Simulation summary

| Compound | Space group | Case | experiment | Functional | Remark | Result |
|---|---|---|---|---|---|---|
| La2GaAl2As | Imm2 | (010) surface, 4.3 Å film | - | r²SCAN | - | calculated band gap 0.00 eV |
| orthorhombic perovskite SrHfO₃ | Pnma, #62 | - | formation enthalpy = -1784 kJ/mol (298 K, Kubaschewski's thermochemical tables) | LDA | doubtful: it includes the strain energy of another functional's geometry | formation energy -3.82 eV/atom |
| SnGeTe2 | P4/mmm | (110) surface, 6.1 Å film | - | PBEsol | - | electron affinity 3.61 eV |
| HgTe | P3m1, #156 | substitutional arsenic impurity at the tellurium site, 1 in 18 | - | PBEsol | - | lattice constant a 4.581 Å; lattice constant c 7.550 Å; mean distance from the doped site to its 4 nearest neighbours 2.574 Å; change in volume per atom -1.460 % |